Compound & Space group & Case & Theory & Calculated bandgap energy [eV] & experimental value \\
\hline
ZnTiO₃ & No. 33 & -1.5% equibiaxial strain in (001) & HSEsol & 4.46 & unstrained ZnTiO3 (R-3): band gap = 3.06 eV \\
RuRhAgAl & No. 216 & - & DFT-PBE & 0.00 & - \\
2H-CuInO2 & P63/mmc & +1.6% biaxial strain in the (11-20) plane, other dimensions held & DFT-PBEsol & 0.17 & - \\
B2 PdMn & No. 221 & (110) in-plane biaxial strain of +3%, no out-of-plane cell relaxation & DFT (LDA) & 0.00 & unstrained PdMn (P4/mmm): band gap = 0 eV (metallic, no gap) \\
CdZnSSe & No. 156 & uniaxial strain ∥ [0001]: -0.8% & HSE06@PBE & 1.59 & Cd0.5Zn0.5S0.5Se0.5 (wurtzite, P63mc): band gap = 2.43 eV (film, 300 K, optical transmission) \\
Pb₂CaMoO₆ & No. 225 & - & SCAN & 2.06 & - \\
Ge4SeTe3 & C2/m & - & HSE06@PBE & 0.57 & - \\
InSi₂TaO₈ & No. 119 & - & HSE06@PBE & 5.56 & - \\
sulvanite Cu₃NbS₄ & - & at the lattice parameters of Cu₃VS₄ & DFT-HSE06 & 2.65 & - \\
Pb₂SnCrS₆ & No. 38 & - & DFT-r2SCAN & 0.00 & - \\
Ge₂N₂O & No. 36 & - & HSE06@PBE & 4.00 & - \\
In₃Ga₂N₅ & No. 8 & uniaxial strain ∥ [010]: -0.75% & r2SCAN+D3(BJ) & 0.49 & - \\